formula	space group	system	method	remark	result	experimental value
indium phosphide	-	+2.4% uniaxial strain along [110], other dimensions held	TPSS	-	electron effective mass m* 0.04 mₑ	unstrained InP (F-43m): electron mass = 0.077 m_e (conductivity)
HfZrC2	I41/amd	-	PW91	doubtful: it includes the strain energy of another functional's geometry	E_form -1.00 eV/atom	-
TiWMoAl	F-43m	-	PBE	doubtful: it includes the strain energy of another functional's geometry	E_form -0.12 eV/atom	-
AlB2-type TiB2	P6/mmm	at 5 GPa	PBE	-	computed bandgap 0.00 eV	TiB2 (P6/mmm) at ambient pressure: band gap = 0 eV (a metal, no gap)
titanium dichloride	Fm-3m	-	PW91	-	magnetic moment 0.67 μ_B/atom	-
half-Heusler NbCoSb	F-43m	-	PBEsol	-	bulk modulus 175 GPa	-
MgZnTe2	P-4m2	+0.5% biaxial strain in the (001) plane	HSE06	-	computed lowest direct band-gap energy E_dir 2.474 eV	-
B1 barium selenide	-	-	rev-vdW-DF2	-	volume 35.9 Å³/atom	volume = 35.94 Å³/atom (diffraction)